Simulation summary

orthorhombic NiGe (Pnma), (001) surface, 8.8 Å film
functional: DFT-PBE
E$_{surf}$: 1.36 J m⁻²

Ti7NbC4 (R3m)
functional: DFT-PBE
formation energy per atom: -0.68 eV per atom

Ge2SSe (Pmc21)
functional: GLLB-SC
calculated bandgap: 1.57 eV
experiment: Ge2SSe (alloy, Pnma): band gap = 1.28 eV (optical absorption)

orthorhombic ReMoS$_4$ (Pmma), two-dimensional crystal, 1 ML
functional: DFT (LDA)
remark: doubtful: it includes the strain energy of another functional's geometry
formation energy per atom: -0.74 eV per atom

monoclinic ordered BiBr$_{1.5}$I$_{1.5}$ (Cm), two-dimensional crystal, 2 layers thick
functional: PBE+D3(BJ)
reciprocal of the direction-averaged inverse hole effective mass: 1.661 m0

rutile TiO2 (P42/mnm), (001) surface, 4.4 Å film
functional: DFT-PBEsol
valence band maximum below the vacuum level: 5.39 eV
experiment: ionisation energy = 7.36 eV (single crystal, (001) face, photoelectron spectroscopy)

hexagonal WVSi (P-62m)
functional: DFT-PBEsol
D(E) averaged from about 0.4 eV below to about 0.4 eV above E$_F$: 0.598 states/eV per atom

V5B2Si (I4/mcm)
functional: DFT-PBEsol
volume per atom: 11.0 Å³ per atom
experiment: volume = 11.38 Å³/atom (diffraction)

Ti3Co2NiSi3 (Amm2), In substituting for Si (next to 4 Co, 2 Ni and 3 Ti), 16.7% In
functional: SCAN
D(E) averaged from about 0.4 eV below to about 0.4 eV above E$_F$: 0.631 states/eV per atom

Hg$_2$K, film with its surfaces parallel to the (110) planes, approximately 9 Å thick, with Ag on the outermost Hg sites
functional: DFT-r2SCAN
work function: 2.95 eV

cubic Ga$_4$CdZnO$_8$ (F-43m)
functional: DFT-PBEsol
Hill shear modulus: 64.48 GPa
VRH Young's modulus: 172.7 GPa
highest phonon frequency at q = 0 for the cell used in the calculation: 737.3 1/cm
ΔE$_{mix}$ vs. Fd-3m CdGa$_2$O$_4$ and Fd-3m ZnGa$_2$O$_4$: 14.21 meV/atom
Poisson's ratio (Voigt–Reuss–Hill average): 0.339
longitudinal acoustic velocity (polycrystalline average): 6.471 km s⁻¹

tetragonal MgKSb(100) surface (P4/nmm), film thickness 4.8 Å
functional: DFT-PBE
valence band maximum below the vacuum level: 3.11 eV